First-principles data

Be2SbN3 (Cmc2_1) | GGA-PBEsol | K0: 171 GPa
Ba2CdF6 (P-3m1) | SevenNet-0+D3(BJ) (machine-learned potential) (remark: without LO-TO splitting) | maximum zone-center phonon frequency (no LO-TO splitting): 426 cm-1
Zn6Te5Se (Cm) | r²SCAN | cell volume per atom: 27.6 Å3/atom
Zn2LaPtGa (I4mm) | HSE | density of states within about 0.2 eV of the Fermi energy: 0.516 states/eV per atom
SnPS3 (R-3) | optB86b-vdW | calculated lowest direct bandgap: 1.704 eV
B19 MoIr, under biaxial strain of -2% in the (001) plane | HSEsol+SOC | calculated band gap Eg: 0.00 eV [expt.: unstrained MoIr (Pmma): band gap = 0 eV (a metal, no gap)]
CaOCl (C2/m) | revTPSS | calculated lowest direct bandgap: 3.933 eV
MgCdZn2Se2S2 (C2) | MACE-MPA-0 (machine-learned potential) | lowest zone-center optical phonon frequency (negative if imaginary): 62.64 cm-1
copper zinc tin sulphide (Cu2ZnSnS4) (I-4), under uniaxial strain of +2% in the [001] direction | SevenNet-l3i5 (machine-learned potential) (remark: without LO-TO splitting) | maximum zone-center phonon frequency (no LO-TO splitting): 314 cm-1 [expt.: unstrained Cu2ZnSnS4 (I-4): highest zone-centre phonon = 352 cm⁻¹ (single crystal, polarised Raman scattering)]
weberite strontium pyroantimonate | RS-DDH | calculated lowest direct bandgap: 4.615 eV
HfPtPd2 (I4/mmm) | GGA-PBEsol | bulk resistivity × MFP, directional mean: 16.64 10⁻¹⁶ Ω m² | basal-plane resistivity scaling figure of merit (ρ0λ): 19.73 10⁻¹⁶ Ω m² | c-axis resistivity–mean free path product: 12.67 10⁻¹⁶ Ω m² | Poisson's ratio (Hill): 0.317 | aggregate compressional wave velocity VP: 4.647 km/s | speed of sound (shear waves, polycrystal): 2.408 km/s
K2Li2SeTe (P4mm), under uniaxial strain of +2.4% in the [110] direction | HSE | calculated lowest direct bandgap: 3.215 eV | ΔE vs. the undeformed cell: 1.862 meV per atom | longitudinal stress in uniaxial tension (+) or compression (−): 0.896 GPa
ScIn2YN4 (C2/m) | r²SCAN | cell volume per atom: 12.9 Å3/atom
Cs2GeCl4Br2 (I4/mmm) | HSE | calculated band gap Eg: 2.99 eV
BaLa2SnO6 (R3) | PBEsol+D3(BJ) | cell volume per atom: 16.4 Å3/atom
alpha-germanium(II) selenide (Pnma), under uniaxial strain of +0.5% in the [010] direction | LDA | ΔE vs. the undeformed cell: 0.106 meV per atom | longitudinal stress in uniaxial tension (+) or compression (−): 0.311 GPa
Pb4SeS2Te (Pmmm) | optB88-vdW | formation energy: -0.62 eV/atom
KAlSeTe (I2_12_12_1), under uniaxial strain of +3.6% in the [010] direction, other dimensions fixed | GGA-PBEsol | ΔE vs. the undeformed cell: 6.290 meV per atom | longitudinal stress in uniaxial tension (+) or compression (−): 1.690 GPa
RbCd2BO3Cl2 (R32) | GGA-PBEsol | C33: 19.86 GPa | C44: 4.39 GPa | max. Γ phonon freq. (computed cell): 1232 cm-1 | Poisson's ratio (Hill): 0.335 | aggregate compressional wave velocity VP: 3.256 km/s | speed of sound (shear waves, polycrystal): 1.622 km/s
HfTiN2S (I4mm), under biaxial strain of -1% in the (001) plane | LDA (remark: without LO-TO splitting) | maximum zone-center phonon frequency (no LO-TO splitting): 702 cm-1
TiVRhGa (F-43m) | GGA-PBEsol | density of states within about 0.4 eV of the Fermi energy: 0.413 states/eV per atom | spin polarization near the Fermi level: -55.26 % | largest local magnetic moment (spin contribution): 2.217 μB
MgY2Ag (Fm-3m) | OFR2 | formation energy: -0.16 eV/atom
RbK4CuO2Se (P4/mmm) | MACE-MPA-0 (machine-learned potential) (remark: without LO-TO splitting) | maximum zone-center phonon frequency (no LO-TO splitting): 628 cm-1
ScHfCu2 (I4/mmm) | GGA-PBEsol | density of states within about 0.2 eV of the Fermi energy: 1.155 states/eV per atom | mean carrier speed at the Fermi energy: 2.693 10⁵ m/s | isotropic shear modulus μ (Hill approximation): 39.45 GPa | Hill-averaged Young's modulus: 106.7 GPa | Drude plasma energy ħω_p averaged over directions: 4.368 eV | bulk resistivity × MFP, directional mean: 9.412 10⁻¹⁶ Ω m²